Cu2 O2 Pb1 (C2/c)
functional: HISS
calculated direct band gap: 2.512 eV
experimental value: band gap = 1.7 eV (powder, optical measurement)

Be1 S3 Te2 Zn4 (R3m)
functional: PBEsol
ΔEf: -0.56 eV per atom

SnGe4SiN8 (R3m)
functional: PBEsol
elastic stiffness constant C13: 94.20 GPa
elastic stiffness constant C33: 495.9 GPa
elastic stiffness constant C44: 148.6 GPa
Poisson's ratio (Hill): 0.216
Vickers hardness HV from an empirical formula: 24.46 GPa
longitudinal sound velocity vl (polycrystalline): 8.368 km/s

N1 Ti1
functional: r2SCAN
lattice constant a: 4.233 Å
D_calc: 5.419 g/cm3
mean distance to the closest neighbouring atom: 2.116 Å
average distance from Ti to its 6 nearest neighbors: 2.116 Å
experimental value: a = 4.23 Å, density = 5.4 g/cm³ (cubic, 293 K)

Cu1 Pt3 Y2 (R-3m), on the lattice of Y2Ru3Cu
functional: r2SCAN
ρλ along the c-axis: 8.970 10⁻¹⁶ Ω m²

N3 Ta2 V1 (P-62c)
functional: PBEsol
ΔEf: -1.25 eV per atom

Y3GaO6 (Cmc21), at 12 GPa
functional: HSE06
calculated band-gap energy: 5.71 eV
experimental value: Y3GaO6 (Cmc21) at ambient pressure: band gap = 5.49 eV (powder, UV-visible absorption)

As2 Ga3 N1 (Imm2)
functional: PBEsol
average DOS within approximately ±0.2 eV of the Fermi level: 0.038 states/eV per atom

ordered LiGaS1.5Se0.5 (C2)
functional: r2SCAN+D3(BJ)-ATM
calculated band-gap energy: 3.41 eV

Bi1 Fe1 O6 Pb1 Sr1 (F-43m)
functional: LDA+SOC
remark: not the ground state; doubtful: the result may owe much to the strain of another method's geometry
net magnetic moment μ: 0.29 μB per atom

SrMoF6 (P312)
functional: LDA
volume per atom: 15.5 Å^3/atom

Br1 C1 Cl1 N2 Sr2 (Cm)
functional: MACE-MPA-0 (machine-learned potential)
volume per atom: 22.6 Å^3/atom

zinc-blende InN, -2.4% biaxial strain in the (001) plane
functional: GFN1-xTB (tight binding)
volume per atom: 17.0 Å^3/atom
experimental value: unstrained InN (P63mc): volume = 15.39 Å³/atom (diffraction)

C2 Cu1 Na1 (P4/mmm)
functional: RPA@r2SCAN
ΔEf: 0.22 eV per atom

Bi1 F6 K2 Li1 (R-3)
functional: r2SCAN
ΔEf: -2.85 eV per atom

P2 Se5 (Fdd2)
functional: PET-OMat-S+D3(BJ) (machine-learned potential)
ΔEf: 0.07 eV per atom

Cs2MgH4 (I4/mmm), +1.6% uniaxial strain along [100]
functional: r2SCAN
remark: without LO-TO splitting
highest-frequency Γ mode without LO–TO splitting: 1055 cm-1

Ir2 Y2 Zn1 (Immm)
functional: LDA
remark: doubtful: it includes the strain energy of another functional's geometry
ΔEf: -0.74 eV per atom

ordered FeCo2Al0.5Ga0.5C (I4/mmm)
functional: r2SCAN+rVV10
remark: doubtful: the cell and its end members may not have kept one structure
ΔH_mix relative to FeCo2AlC (P4/mmm) and FeCo2GaC (P4/mmm): 1.314 meV per atom

Al2 Ba2 Mg1 O6 (R-3m)
functional: r2SCAN+D4
average ε∞: 3.506
n∞ (orientational average): 1.872
birefringence n∥ − n⊥ relative to the optic axis: 0.020

ordered Mg0.5Cd0.5Te (R3m)
functional: r2SCAN
volume per atom: 34.5 Å^3/atom

MgRh2NiC (P4/mmm), -1.6% biaxial strain in the (110) plane
functional: HSE06
average DOS within approximately ±0.2 eV of the Fermi level: 0.077 states/eV per atom
ΔE vs. the undeformed cell: 7.614 meV per atom
⟨σ∥⟩ (tension positive): -6.399 GPa

Mg2 Se5 Te1 Zn4 (P3m1)
functional: PET-OMat-S (machine-learned potential)
volume per atom: 25.8 Å^3/atom

Pt2 S3 Se3 Zr1 (Cm)
functional: r2SCAN+D3(BJ)
D_calc: 7.007 g/cm3
mean distance to the closest neighbouring atom: 2.460 Å
lattice constant a: 18.16 Å
cell length b: 3.648 Å
c: 5.829 Å
conventional unit cell angle β: 92.18 °

C3 Si1 Ta1 Ti1 (P3m1)
functional: PBEsol
bulk modulus B0: 196 GPa

Cd1 N2 Si1 (I-42d)
functional: TPSS
ΔEf: -0.60 eV per atom

O12 Se3 Te1 (P2), +3% shear strain between [001] and [010]
functional: PBEsol
remark: doubtful
average ε∞: 5.065
n∞ (orientational average): 2.251

C5 Hf1 Si4 (Cm)
functional: PBEsol
average DOS within approximately ±0.2 eV of the Fermi level: 0.259 states/eV per atom

Ge2 Pd1 Pt7 (Cm)
functional: r2SCAN
D_calc: 16.72 g/cm3
mean distance to the closest neighbouring atom: 2.501 Å
lattice constant a: 7.928 Å
cell length b: 7.798 Å
c: 5.564 Å
conventional unit cell angle β: 111.0 °

ordered Ga0.8Al0.2P0.8Sb0.2 (Imm2), -1% biaxial strain in the (001) plane
functional: PBEsol
ΔE vs. the undeformed cell: 1.712 meV per atom
⟨σ∥⟩ (tension positive): -1.282 GPa

C2 Mo2 Nb1 (R-3m)
functional: r2SCAN+SOC
volume per atom: 12.0 Å^3/atom

Mn3FeRh2 (P4/mmm)
functional: PBEsol
lowest zone-center optical phonon frequency (negative if imaginary): 125.3 cm-1